Fr2AgAsCl6 in Fm-3m; PBEsol (remark: without LO-TO splitting); highest-frequency Γ mode without LO–TO splitting: 259 cm-1
As2SSe2 in R-3m; CHGNet 0.3.0+D3(BJ) (machine-learned potential) (remark: without LO-TO splitting); highest-frequency Γ mode without LO–TO splitting: 219 cm-1
CdSc2ZrO in P4/mmm, on the lattice of MgSc2ZrO; HISS (remark: without LO-TO splitting); highest-frequency Γ mode without LO–TO splitting: 460 cm-1
CuBC4N4 in P-43m; HSE06 (remark: without LO-TO splitting); highest-frequency Γ mode without LO–TO splitting: 2369 cm-1
SrYAl4 in F-43m, +0.5% biaxial strain in the (110) plane; HSE06 (remark: without LO-TO splitting); highest-frequency Γ mode without LO–TO splitting: 339 cm-1
AgAuS2 in C2/m, -1% uniaxial strain along [100]; HSE06+D3(BJ) (remark: without LO-TO splitting); highest-frequency Γ mode without LO–TO splitting: 350 cm-1
ScRhPtAu in Pmmm; HISS (remark: without LO-TO splitting); highest-frequency Γ mode without LO–TO splitting: 230 cm-1
VCrPt4 in Pmmm, +3% uniaxial strain along [010], other dimensions held; PBEsol (remark: without LO-TO splitting); highest-frequency Γ mode without LO–TO splitting: 226 cm-1
Pd2Cu2InSn in I4mm, -0.8% biaxial strain in the (110) plane; PBEsol (remark: without LO-TO splitting); highest-frequency Γ mode without LO–TO splitting: 217 cm-1
K2MgGeTe4 in I-42m; PET-OMAD-S (machine-learned potential) (remark: without LO-TO splitting); highest-frequency Γ mode without LO–TO splitting: 261 cm-1
HfGeO4 in Cmmm, +3% biaxial strain in the (001) plane; MACE-MPA-0 (machine-learned potential) (remark: without LO-TO splitting); highest-frequency Γ mode without LO–TO splitting: 712 cm-1
Ti2Ni in I4/mmm; r2SCAN (remark: without LO-TO splitting); highest-frequency Γ mode without LO–TO splitting: 327 cm-1
Ni2CuAl3 in Cmmm; HSE12s (remark: without LO-TO splitting); highest-frequency Γ mode without LO–TO splitting: 338 cm-1
cuprite (Cu2O), +1.5% shear strain between [110] and [001]; LDA (remark: without LO-TO splitting); highest-frequency Γ mode without LO–TO splitting: 698 cm-1; vs experiment: unstrained Cu2O (cuprite, Pn-3m): highest zone-centre phonon = 605 cm⁻¹ (single crystal, infrared reflectance with Kramers-Kronig transformation)
Au5Ge in C2/m; PET-OMat-S (machine-learned potential) (remark: without LO-TO splitting); highest-frequency Γ mode without LO–TO splitting: 123 cm-1
KNa2Au3P2 in R-3m, +4.5% shear strain between [1-100] and [0001]; r2SCAN (remark: without LO-TO splitting); highest-frequency Γ mode without LO–TO splitting: 358 cm-1
Sr3In2O5Se in P4/mmm; PBEsol (remark: without LO-TO splitting); highest-frequency Γ mode without LO–TO splitting: 685 cm-1
AgCd2GaSe4 in Pmn21, on the lattice of AgCd2GaS4; r2SCAN (remark: without LO-TO splitting); highest-frequency Γ mode without LO–TO splitting: 296 cm-1
Hf2Mn3Ga in R-3m; r2SCAN (remark: without LO-TO splitting); highest-frequency Γ mode without LO–TO splitting: 348 cm-1
Zn2OS in Cm; SevenNet-l3i5 (machine-learned potential) (remark: without LO-TO splitting); highest-frequency Γ mode without LO–TO splitting: 451 cm-1
ZrAuZn2 in Fm-3m; MACE-MPA-0 (machine-learned potential) (remark: without LO-TO splitting); highest-frequency Γ mode without LO–TO splitting: 187 cm-1
YScCu2 in Fm-3m; r2SCAN (remark: without LO-TO splitting); highest-frequency Γ mode without LO–TO splitting: 203 cm-1
CaNi2Si in Pmmn; HSE06 (remark: without LO-TO splitting); highest-frequency Γ mode without LO–TO splitting: 396 cm-1
Rb2CaMgAs2 in P-4m2; N12 (remark: without LO-TO splitting); highest-frequency Γ mode without LO–TO splitting: 239 cm-1
Cu2CdSnSe3Te in Cm, -1.5% biaxial strain in the (010) plane; BEEF-vdW (remark: without LO-TO splitting); highest-frequency Γ mode without LO–TO splitting: 207 cm-1
Al4P3As in Amm2; r2SCAN (remark: without LO-TO splitting); highest-frequency Γ mode without LO–TO splitting: 432 cm-1
NbNiSi in P-62m; PBEsol (remark: without LO-TO splitting); highest-frequency Γ mode without LO–TO splitting: 436 cm-1
In3AlN3As in Cm, on the lattice of Ga3AlN3As; PBEsol (remark: without LO-TO splitting); highest-frequency Γ mode without LO–TO splitting: 859 cm-1
CaPdCuGa2 in I-4m2; PET-OMat-S (machine-learned potential) (remark: without LO-TO splitting); highest-frequency Γ mode without LO–TO splitting: 214 cm-1
MgY4Se7 in Cm; r2SCAN (remark: doubtful: this method may have relaxed the cell to another structure than the given one; without LO-TO splitting); highest-frequency Γ mode without LO–TO splitting: 244 cm-1
SrIn2S2Se2 in Cccm; PBEsol (remark: without LO-TO splitting); highest-frequency Γ mode without LO–TO splitting: 334 cm-1
CsGeO6I in P312; PBE0+SOC (remark: without LO-TO splitting); highest-frequency Γ mode without LO–TO splitting: 734 cm-1